According to AM05, tetragonal WO3 in #129 has a single-crystal elastic constant C33 of 193.1 GPa, a single-crystal elastic constant C44 of 58.40 GPa, a Poisson's ratio (Hill) of 0.263, a longitudinal sound velocity v_l (polycrystalline) of 6.590 km/s, an aggregate shear-wave velocity V_S of 3.735 km/s and an elastic Debye temperature θ_D of 512.5 K. In experiments on WO3 (phase not stated), the Debye temperature is 380 K (1 to 55 K, calorimetric, heat capacity).
According to r2SCAN+rVV10, MnFeCo3Ni3 in #115 (-3% biaxial strain in the (001) plane) has a DOS within ~0.2 eV of E_F of 0.554 states/eV per atom, a spin polarisation near the Fermi level of -43.38 % and a largest local spin magnetic moment μ_spin of 3.549 μB.
According to Stillinger-Weber (force field), 4H-ZnS in #186 (+1.6% biaxial strain in the (0001) plane) has an average volume per atom of 20 Å3/atom. In experiments on unstrained ZnS (4-layer polytype, P63mc), the volume is 19.81 Å³/atom (diffraction).
According to SCAN, Zr2CSn MAX phase has a DOS within ~0.2 eV of E_F of 0.380 states/eV per atom.
According to HSE06, a sheet of BiSbTe3 (+1.5% biaxial strain in its plane) (remark: doubtful) has an electron affinity χ of 4.5 eV.
According to LDA (VWN), LaCuOSe in P4/nmm (-0.5% biaxial strain in the (110) plane) has a harmonic average of the effective mass of holes over crystal directions of 0.525 m₀. As measured, LaCuOSe (P4/nmm) has a hole mass of 1.6 m_e (1.7e+21 carriers per cm³, 298 K, Mg-doped, degenerate p-type, epitaxial film, free-carrier absorption).
According to r2SCAN, WMo in Cmme (+1% biaxial strain in the (100) plane) (remark: doubtful) has an energy relative to the unstrained structure of 4.887 meV atom⁻¹.
At the PBEsol level, NbMo5N6 in #12 (+1.5% uniaxial strain along [001]) shows a DOS within ~0.4 eV of E_F of 0.444 states/eV per atom, an energy relative to the unstrained structure of 4.416 meV atom⁻¹ and a uniaxial tensile stress (negative in compression) of 9.460 GPa.
At the PBE+U level, SrMnGe3O9 in P-6c2 shows an average volume per atom of 14 Å3/atom.
At the PBEsol level, NiSi in #59 (-1.5% uniaxial strain along [100]) shows an average volume per atom of 11 Å3/atom. As measured, unstrained NiSi (Pnma) has a volume of 12.10 Å³/atom (diffraction).
According to HSE06@PBE, Ga6Al2NP7 in Pm has a calculated E_g of 1.5 eV.
At the PET-MAD-S 1.6 (machine-learned potential) level, PbCdSSe in #156 (-0.5% uniaxial strain along [11-20]) shows an average volume per atom of 25 Å3/atom.
According to SevenNet-l3i5 (machine-learned potential), Mg2Ti3O8 in #186 (-0.75% uniaxial strain along [0001]) has an energy relative to the unstrained structure of 0.275 meV atom⁻¹ and a uniaxial tensile stress (negative in compression) of -1.036 GPa.
According to MACE-MPA-0 (machine-learned potential), CoVSi2 in P21 has an average volume per atom of 12 Å3/atom.
At the PET-OMAD-S (machine-learned potential) level, In2Ga2AsSb3 in R3m (remark: without LO-TO splitting) shows a top zone-centre optical mode of 237 1/cm.
At the PBEsol level, Cs3NbAl2C3 in #189 (remark: doubtful: it includes the strain energy of another functional's geometry) shows a ΔE_f of 0.5 eV/atom.
At the PBE level, Rb2TlSbCl6 in #225 shows an average volume per atom of 37 Å3/atom.
At the PET-OMat-S (machine-learned potential) level, AlCo in Pm-3m (on the lattice of TiCo) shows a longitudinal sound velocity v_l (polycrystalline) of 5.776 km/s, an aggregate shear-wave velocity V_S of 3.362 km/s and an elastic Debye temperature θ_D of 469.1 K. Measurements on unstrained AlCo (Pm-3m) find a Debye temperature of 630 K (calorimetric, adiabatic low-temperature calorimetry).
At the PBEsol level, VW4Ge3Si7 in #8 (-1.2% biaxial strain in the (100) plane) shows an average volume per atom of 13 Å3/atom.
According to PBEsol, AlBP2 in #1 (Cm order) has an energy relative to the P3m1 ordering of -47.18 meV atom⁻¹.
According to r2SCAN, W3MoS8 in #187 has a calculated E_g of 0.9 eV. Experimentally, Mo0.25W0.75S2 (alloy, P63/mmc) has an optical gap of 1.9 eV (1 layer, reflectance contrast at room temperature).
At the rev-vdW-DF2 level, Mo4SSeTe6 in P3m1 (+3% biaxial strain in the (10-10) plane) (remark: doubtful) shows an energy relative to the unstrained structure of 11.02 meV atom⁻¹.
According to PET-OMat-S (machine-learned potential), IrAl in #194 has an average volume per atom of 16 Å3/atom.
At the PBEsol level, ZrSnSe4 in #74 (+1% biaxial strain in the (100) plane) shows a DOS within ~0.4 eV of E_F of 0.302 states/eV per atom.